{"compound": "SrI₂", "space_group": "P6₃/mmc", "method": "AM05", "atomic volume [Å3/atom]": 36, "measured": "SrI2 (Pbca): volume 41.18 Å³/atom (diffraction)"}
{"compound": "CsSnI₂Br perovskite", "space_group": "P4/mmm", "method": "r²SCAN", "atomic volume [Å3/atom]": 45}
{"compound": "HfZr3N4", "space_group": "C2/m", "system": "-1.5% uniaxial strain along [100]", "method": "r²SCAN", "atomic volume [Å3/atom]": 12}
{"compound": "CsNa₂As", "space_group": "R3m", "method": "r²SCAN", "atomic volume [Å3/atom]": 37}
{"compound": "Ag₂MgI₄", "space_group": "Cmmm", "method": "GGA-PBEsol", "atomic volume [Å3/atom]": 31}
{"compound": "Gd₂AgPtAl₈Ge₄", "space_group": "C2/m", "method": "r²SCAN", "atomic volume [Å3/atom]": 20}
{"compound": "TaWRuNi₅", "space_group": "Amm2", "method": "GGA-PBEsol", "atomic volume [Å3/atom]": 12}
{"compound": "YFeCd5", "space_group": "P4/mmm", "system": "+1.6% biaxial strain in the (110) plane", "method": "MACE-MPA-0 (machine-learned potential)", "remark": "not the ground state", "atomic volume [Å3/atom]": 23}
{"compound": "Zr₄Ir₃RhPt₄Zn₄", "space_group": "P4̄3m", "method": "SCAN+rVV10", "atomic volume [Å3/atom]": 16}
{"compound": "TaIr", "space_group": "Pmma", "method": "HSE", "atomic volume [Å3/atom]": 16, "measured": "volume 15.47 Å³/atom (diffraction)"}
{"compound": "GaAl2B2Sb5", "space_group": "R3m", "method": "r²SCAN", "atomic volume [Å3/atom]": 25}
{"compound": "BaMgBiF", "space_group": "P4/nmm", "method": "r²SCAN", "atomic volume [Å3/atom]": 27}
{"compound": "TaPt6Pb", "space_group": "Amm2", "system": "-0.5% biaxial strain in the (100) plane", "method": "r²SCAN", "atomic volume [Å3/atom]": 16}
{"compound": "LiHTe", "space_group": "Pmc2₁", "method": "PET-OMAD-S+D3(BJ) (machine-learned potential)", "atomic volume [Å3/atom]": 20}
{"compound": "C₁₆H₈N₂", "space_group": "P1̄", "system": "at 3 gigapascals", "method": "rVV10", "atomic volume [Å3/atom]": 9, "measured": "C16H8N2 (P-1) at ambient pressure: volume 10.38 Å³/atom (103 K, diffraction)"}
{"compound": "Li₄UO₅", "space_group": "I4/m", "system": "biaxial ε∥ = +1.5%, (001) plane", "method": "MACE-MPA-0 (machine-learned potential)", "atomic volume [Å3/atom]": 11}